Simulation summary

With r2SCAN, we obtain for LaSF in P-6m2, No. 187 a shear modulus (Hill average) of 42.68 GPa, a Young's modulus (Hill average) of 111.2 GPa, an elastic constant C11 of 187.1 GPa, an elastic constant C12 of 109.4 GPa and an elastic constant C13 of 31.26 GPa.
As measured, NiSi (Pnma) has a volume of 12.09 Å³/atom (diffraction). With GAM, we obtain for the nickel silicide NiSi in I41/amd, No. 141 a volume of 10.6 Å³ per atom.
Calculations on the potassium copper arsenide KCu2As2 in I4/mmm, No. 139 with HSE06 yield a density of states within about 0.2 eV of the Fermi level of 0.238 states/eV per atom.
Calculations on ZrPbPtS6 in P3m1 with r2SCAN+rVV10 yield a mean electron mass of 0.57 electron masses.
With rev-vdW-DF2, we obtain for Nb2Pd intermetallic in Fmmm, No. 69 (-1% biaxial strain parallel to (100)) a volume of 16.7 Å³ per atom.
With HISS, we obtain for the zinc mercury telluride Zn2HgTe3 in I212121, No. 24 a computed smallest direct gap of 1.018 eV.
With PBEsol, we obtain for HfTaAlC in P-6m2 (on the lattice of TiTaAlC) a resistivity at 300 K of 21.1 μΩ cm.
Calculations on Ba3Se2Te in P-3m1, No. 164 with WC yield a mean electron mass of 0.40 electron masses.
Calculations on FePd5 in P-62m with LDA yield a computed band gap of 0.00 eV.
With r2SCAN, we obtain for Cd2Zn2SSe3 in Amm2 a lowest optical phonon at the zone centre (negative if imaginary) of 38.41 cm⁻¹.
With PET-MAD-S 1.6 (machine-learned potential), we obtain for AlB2-type TaB2 in P6/mmm (+1.2% biaxial strain in the (10-10) plane) (remark: without LO-TO splitting) a top optical phonon of 841 cm⁻¹.
With PET-OMat-S+D3(BJ) (machine-learned potential), we obtain for ordered AlSb0.75As0.25 in P-43m, No. 215 a shear modulus (Hill average) of 30.28 GPa, a Young's modulus (Hill average) of 77.43 GPa, a highest zone-centre vibration of the computed cell of 352.7 cm⁻¹, an energy of mixing from AlAs and AlSb in the F-43m structure of 20.12 meV/atom, a Poisson's ratio (Hill average) of 0.279 and a Vickers hardness (empirical estimate) of 4.572 GPa.